GW (G0W0 from PBEsol) predicts that marcasite FeS2 (Pnnm) (+3% biaxial strain in the (001) plane) (remark: doubtful: the step to a band edge, which was taken from another method's bands, may not hold here) has a calculated direct band gap of 1.008 eV.
LDA predicts that Cu3Au-type NbIr₃ (at 7.5 GPa) has a volume of 14.3 Å³/atom. Experiment gives NbIr3 (Pm-3m) at ambient pressure a volume of 14.75 Å³/atom (diffraction).
GFN1-xTB (tight binding) gives hexagonal boron nitride (P6̄m2, #187) (-1.5% uniaxial strain along [11-20]) (remark: without LO-TO splitting) a top zone-centre optical mode of 1297 cm⁻¹. Experimentally, unstrained BN (hexagonal, AA' stacking, P63/mmc) has a highest zone-centre phonon of 1366 cm⁻¹ (Raman spectroscopy).
optB88-vdW gives rhombohedral LiAgCl₂ (R3̄m, #166) (+1.6% uniaxial strain along [1-100]) (remark: without LO-TO splitting) a top zone-centre optical mode of 288 cm⁻¹.
PET-OMAD-S (machine-learned potential) gives trigonal ordered Cd₀.₅Zn₀.₅O (P3m1, #156) (-1.2% biaxial strain in the (0001) plane) an E(ε) − E(0) of 1.816 meV per atom and a mean in-plane stress σ∥ (positive = tensile) of -1.713 GPa.
PBEsol gives an ultrathin sheet of SnSb₂Te₄ (+6% uniaxial strain in its plane, at right angles to a shortest lattice vector) an E(ε) − E(0) of 18.95 meV per atom and a uniaxial stress as force per unit width (positive for tension) of 4.389 N/m.
PBE predicts that monoclinic W₂TaGeSi₅ (Cm, #8) has a density of states within about 0.2 eV of the Fermi energy of 0.255 states/eV per atom.
HSE06 predicts that SC16 aluminium arsenide has a calculated direct band gap of 0.918 eV. In the lab, AlAs (zincblende, F-43m) shows a smallest direct gap of 3.0 eV.